Computed values

Formula & Symmetry & Case & Functional & Remark & Result & measured \\
\hline
SrMg2InAl & I4mm & - & optB88-vdW & doubtful: it includes the strain energy of another functional's geometry & formation enthalpy -0.29 eV atom⁻¹ & - \\
BaSrLaTaO6 & R3 & - & MACE-MPA-0 (machine-learned potential) & - & transverse wave speed c_T in a polycrystalline solid 2.731 km s⁻¹; Debye temperature (elastic) 359.9 K & - \\
VZr2Si2Ge & Cmmm & - & N12 & - & volume per atom 16.1 Å³ per atom & - \\
WAl2O6 & P-31m & at a pressure of 10 GPa & r2SCAN & - & softest optical mode frequency at q = 0 (negative if unstable) 276.6 cm⁻¹; average lattice thermal conductivity at room temperature 34.22 W/(m·K); lattice thermal conductivity parallel to c (300 K) 38.06 W/(m·K) & - \\
Ti2TaNb3 & P3m1 & - & r2SCAN & - & density 8.686 g/cm^3; nearest-neighbor distance averaged over all atoms 2.795 angstrom; lattice parameter along the a axis 4.634 angstrom; lattice parameter c 5.709 angstrom; average first-shell bond length around the Nb site 2.928 angstrom & - \\
KGeF3 & P21/m & - & PBEsol & - & compression modulus 14 GPa & - \\
La3KCs2Se6 & C2/m & - & r2SCAN & - & static dielectric constant ε_0 12.5 & - \\
InLa3Mg2 & P4/mmm & - & SevenNet-0 (machine-learned potential) & - & formation enthalpy -0.27 eV atom⁻¹ & - \\
Ca2SrSi & P4/mmm & - & OFR2 & doubtful & density of states within about 0.2 eV of the Fermi energy 0.804 states/eV per atom & - \\
Li2NaI3Br6 & C2/m & - & AM05 & - & formation enthalpy -0.97 eV atom⁻¹ & - \\
Sc2NiZn & Fm-3m & - & PBEsol & - & compression modulus 100 GPa & - \\
MgRuSc2 & P4/mmm & at a pressure of 1.5 GPa & r2SCAN & without LO-TO splitting & top zone-centre optical mode 290 cm⁻¹ & - \\
HfMgSiO5 & C2/c & - & r2SCAN & - & volume per atom 12.8 Å³ per atom & - \\
Rb3Cs3Cl2Br4 & C2 & - & optB88-vdW & - & formation enthalpy -2.18 eV atom⁻¹ & - \\
Zn4Cd2Se4STe & P1 & - & r2SCAN & without LO-TO splitting & top zone-centre optical mode 301 cm⁻¹ & - \\
WSn3SSe7 & Pm & - & r2SCAN+rVV10 & - & formation enthalpy -0.34 eV atom⁻¹ & - \\
Na2Ga2SSe3 & C2 & - & HSE06 & without LO-TO splitting & top zone-centre optical mode 354 cm⁻¹ & - \\
HgCd3S2Se2 & R3m & +2% isotropic strain within the (10-10) plane & r2SCAN & - & softest optical mode frequency at q = 0 (negative if unstable) 22.95 cm⁻¹ & - \\
VSe2 & R3m & - & r2SCAN+D3(BJ) & - & net magnetic moment μ 0.33 μB per atom & - \\
Na2RbCs3P2 & P3m1 & - & HSE06 & doubtful: it relaxed to a cell whose proportions differ from the given one's by over 8% & calculated energy gap 0.69 eV & - \\
Zn3Mg2O5 & Imm2 & - & LDA & - & formation enthalpy -2.07 eV atom⁻¹ & - \\
ilmenite-type SnCaO3 & - & uniaxial strain ∥ [11-20]: -3% & MACE-MPA-0 (machine-learned potential) & - & volume per atom 13.7 Å³ per atom & unstrained SnCaO3 (R-3): volume = 13.29 Å³/atom (diffraction) \\
HfBa2O4 & Pbam & - & HSE12 & without LO-TO splitting & top zone-centre optical mode 638 cm⁻¹ & - \\
hexagonal NbB2 & - & applied [11-20]–[0001] shear of +3.6% & r2SCAN & without LO-TO splitting & top zone-centre optical mode 801 cm⁻¹ & - \\